{"formula": "PdCrO2 delafossite", "xc": "r²SCAN", "mean atomic volume [Å3/atom]": 11}
{"formula": "orthorhombic Y2TiO5", "case": "temperature: 300, mass of: Y, mass: 138.9", "xc": "Boltzmann equation in r2SCAN, with Y's mass set to 138.9", "directionally averaged κ_L at 300 K from the r2SCAN phonon BTE with one element's mass altered [W/(m K)]": 7.36, "maximum directional κ_L at 300 K from the r2SCAN phonon Boltzmann transport equation with one element's mass modified [W/(m K)]": 9.95, "smallest principal component of the lattice thermal conductivity tensor at 300 K from the Boltzmann transport equation with r²SCAN and a modified mass for one element [W/(m K)]": 5.74, "lattice thermal conductivity anisotropy κ_max/κ_min at 300 K with one element's mass changed (BTE, r2SCAN)": 1.74, "κ_lat (avg., isotopically pure, 300 K, r2SCAN-BTE, mass of one element modified) [W/(m K)]": 7.38, "average phonon linewidth-to-frequency ratio at 300 K from the r2SCAN Boltzmann transport equation with the mass of one element modified [%]": 2.16}
{"formula": "ScNiAl2 (010) surface", "sg": "Cmcm, No. 63", "case": "spin-unpolarized", "xc": "r²SCAN", "γ_surf [J/m²]": 1.6}
{"formula": "Ra3Ir2O9", "sg": "R-3c, No. 167", "xc": "r²SCAN", "formation energy per atom [eV/atom]": -1.9}
{"formula": "Ti3TlN", "sg": "Cmcm, No. 63", "xc": "r²SCAN", "D_calc [g/cm^3]": 7.91, "decomposition energy ΔE_d (compound minus competing phases) [meV per atom]": -4, "cohesive energy per atom [eV/atom]": 5.09, "density of states at the Fermi level [per eV per atom]": 0.68}
{"formula": "ScTiAs", "sg": "I4/mmm, No. 139", "xc": "r²SCAN", "magnetic moment per atom [Bohr magnetons per atom]": 0.0}
{"formula": "Sc3Hf2N4 (201) surface", "sg": "C2/m, No. 12", "xc": "r²SCAN", "γ_surf [J/m²]": 2.0}
{"formula": "Nb3Te", "sg": "Pm-3n, No. 223", "xc": "the bands' velocities (r2SCAN, with PBEsol's spin-orbit correction)", "ħω_p (r²SCAN) [eV]": 4.53}
{"formula": "Sr3Al2O6", "sg": "I4/mmm", "xc": "r²SCAN", "a-axis lattice thermal conductivity at 300 K (r2SCAN, phonon BTE) [W/(m K)]": 10.23, "b-axis κ_l at T = 300 K obtained by solving the BTE with the r²SCAN functional [W/(m K)]": 10.23, "c-axis lattice thermal conductivity at 300 K from the Boltzmann transport equation with r2SCAN [W/(m K)]": 6.32, "r2SCAN BTE mean free path Λ_50 at 50% thermal conductivity accumulation at 300 K [nm]": 19.9, "direction-averaged phonon thermal conductivity of the isotopically pure crystal at 300 K from the Boltzmann transport equation with r2SCAN [W/(m K)]": 8.96, "four-phonon contribution to the total scattering rate of heat-carrying phonons at 300 K (BTE, r2SCAN) [%]": 4.3}
{"formula": "MgSb2Te4", "sg": "R-3m", "xc": "AMSET without the carriers' screening of phonons (r2SCAN's bands fitted to HSE06's, with spin-orbit coupling)", "relative contribution of polar optical phonons to hole scattering in the pure crystal at 600 K [%]": 97, "p-type power factor anisotropy at 600 K (AMSET, best-axis peak over worst-axis value at the same doping)": 4.3, "(S²σ)_max for hole doping along the highest-PF axis (AMSET, T = 600 K) [μW/(cm K²)]": 5.3, "σ (p = 10¹⁹ cm⁻³, 600 K, AMSET) [S/cm]": 128, "μ_h (p = 10¹⁹ cm⁻³, 600 K, AMSET) [cm2/V·s]": 79}
{"formula": "Sr2NI", "sg": "R-3m", "xc": "BSE on r2SCAN", "X-ray linear dichroism (XLD) at the nitrogen K edge [Mb]": 1.43, "Bethe-Salpeter exciton binding energy E_b of the first N 1s absorption peak [eV]": -0.6}
{"formula": "Pr2O2S", "sg": "P-3m1", "xc": "HSE06", "remark": "4f levels left out", "computed direct gap E_g^dir [eV]": 4.54}
{"formula": "RbZn4P3", "sg": "P4/mmm, No. 123", "measured": "volume = 20.74 Å³/atom (200 K, diffraction)", "xc": "r2SCAN+rVV10", "mean atomic volume [Å3/atom]": 20}
{"formula": "Ba2YInTe5", "sg": "Cmc21, No. 36", "xc": "derived from AMSET without the carriers' screening of phonons (r2SCAN's bands fitted to HSE06's, with spin-orbit coupling), and from the phonons' Boltzmann equation (r2SCAN)", "p-type zT_max at 900 K with κ_lat extrapolated from 300 K": 0.586}
{"formula": "CoNi2", "sg": "Immm", "case": "(110) surface", "xc": "r²SCAN", "γ_surf [J/m²]": 2.3}
{"formula": "BaCo2N2", "sg": "I4/mcm, No. 140", "xc": "r²SCAN", "D_calc [g/cm^3]": 5.73, "decomposition energy ΔE_d (compound minus competing phases) [meV per atom]": 36, "cohesive energy per atom [eV/atom]": 4.59, "density of states at the Fermi level [per eV per atom]": 0.21}
{"formula": "Nd5Pb2Sn2", "sg": "Cmce, No. 64", "xc": "r2SCAN, with independent particles", "thin-film extinction coefficient (k) at λ = 193 nm": 2.19, "film refractive index at 193 nm": 0.89, "absorber thickness for OD = 3 at λ = 193 nm [nm]": 52}
{"formula": "Sc2TeS2", "sg": "Immm, No. 71", "xc": "strained cells' stresses (r2SCAN+rVV10)", "longitudinal elastic constant supplied to AMSET [GPa]": 102}
{"formula": "PbSc2Se4", "sg": "Pnma", "xc": "r2SCAN+rVV10, without spin-orbit coupling, over all directions", "electron effective mass [m_0]": 0.80}
{"formula": "Co3(C2O4)(SeO3)2", "sg": "C2/m", "xc": "r2SCAN+rVV10", "shear modulus μ [GPa]": 31, "E [GPa]": 82}
{"formula": "Na3Lu(PO4)2", "sg": "Pnnm", "xc": "r2SCAN0, of the electrons alone, at long wavelengths", "linear birefringence": 0.024, "index of refraction": 1.577}
{"formula": "Al2C", "sg": "P63/mmc, No. 194", "xc": "r²SCAN", "mean atomic volume [Å3/atom]": 13}
{"formula": "TbTiO3F", "sg": "C2/m, No. 12", "xc": "HSEsol", "formation energy per atom [eV/atom]": -3.7}
{"formula": "CaGe4O9", "sg": "C2", "case": "(100) surface", "xc": "r²SCAN", "γ_surf [J/m²]": 1.2}
{"formula": "AgGa3As2Se2", "sg": "P-4m2, No. 115", "xc": "DD-RSH-CAM with spin-orbit coupling", "computed VBM–CBM gap [eV]": 1.2}
{"formula": "Mg6Ge2Si", "sg": "Immm, No. 71", "xc": "an optimally tuned hybrid (PBE-based)", "tuned fraction of short-range exact exchange [%]": 22.6, "Wannier spread Ω of the orbital used for tuning [Å²]": 4.27}
{"formula": "CaCu9Ga4", "sg": "I4/mcm, No. 140", "xc": "r²SCAN", "D_calc [g/cm^3]": 7.49, "decomposition energy ΔE_d (compound minus competing phases) [meV per atom]": -9, "cohesive energy per atom [eV/atom]": 3.66, "density of states at the Fermi level [per eV per atom]": 0.40}
{"formula": "BaDy2PdO5", "sg": "P4/mbm", "xc": "r²SCAN", "a-axis lattice thermal conductivity at 300 K (r2SCAN, phonon BTE) [W/(m K)]": 2.90, "b-axis κ_l at T = 300 K obtained by solving the BTE with the r²SCAN functional [W/(m K)]": 2.90, "c-axis lattice thermal conductivity at 300 K from the Boltzmann transport equation with r2SCAN [W/(m K)]": 3.86, "r2SCAN BTE mean free path Λ_50 at 50% thermal conductivity accumulation at 300 K [nm]": 10.0, "direction-averaged phonon thermal conductivity of the isotopically pure crystal at 300 K from the Boltzmann transport equation with r2SCAN [W/(m K)]": 3.24, "four-phonon contribution to the total scattering rate of heat-carrying phonons at 300 K (BTE, r2SCAN) [%]": 8.5}
{"formula": "CdBeS2", "sg": "Pna21", "xc": "Boltzmann equation in r2SCAN", "r2SCAN BTE coherent share of κ_lat at 300 K [%]": 1.97, "κ_L,max/κ_L,min (r2SCAN, 300 K)": 1.2, "minimum over directions of the r2SCAN lattice thermal conductivity (LTC) at 300 K [W/(m K)]": 6.98, "mean relative phonon linewidth at 300 K (r2SCAN) [%]": 1.2, "average lattice thermal conductivity at 300 K from the Boltzmann transport equation with r2SCAN [W/(m K)]": 7.67}
{"formula": "tungsten tetraboride (WB4)", "sg": "P63/mmc, No. 194", "xc": "r²SCAN", "current spin polarisation (positive for majority spin) [%]": 0.00, "ħω_p (minimum over directions) [eV]": 2.25, "maximum plasma frequency over all directions [eV]": 4.81, "ρ × λ [10⁻¹⁶ Ω m²]": 30.0, "best-axis ρλ product [10⁻¹⁶ Ω m²]": 14.6, "(ρλ)_max (worst axis) [10⁻¹⁶ Ω m²]": 63.1}
{"formula": "Y3Mg2Ru", "sg": "P4/mmm, No. 123", "xc": "optB86b-vdW", "computed VBM–CBM gap [eV]": 0.0}
{"formula": "copper barium tin sulfide (BaCu2SnS4)", "sg": "P3121, No. 152", "xc": "r2SCAN+rVV10", "a-axis lattice thermal conductivity at 300 K (r2SCAN, phonon BTE) [W/(m K)]": 2.12, "b-axis κ_l at T = 300 K obtained by solving the BTE with the r²SCAN functional [W/(m K)]": 2.12, "c-axis lattice thermal conductivity at 300 K from the Boltzmann transport equation with r2SCAN [W/(m K)]": 2.06, "r2SCAN BTE mean free path Λ_50 at 50% thermal conductivity accumulation at 300 K [nm]": 72.6, "direction-averaged phonon thermal conductivity of the isotopically pure crystal at 300 K from the Boltzmann transport equation with r2SCAN [W/(m K)]": 2.11, "four-phonon contribution to the total scattering rate of heat-carrying phonons at 300 K (BTE, r2SCAN) [%]": 8.0}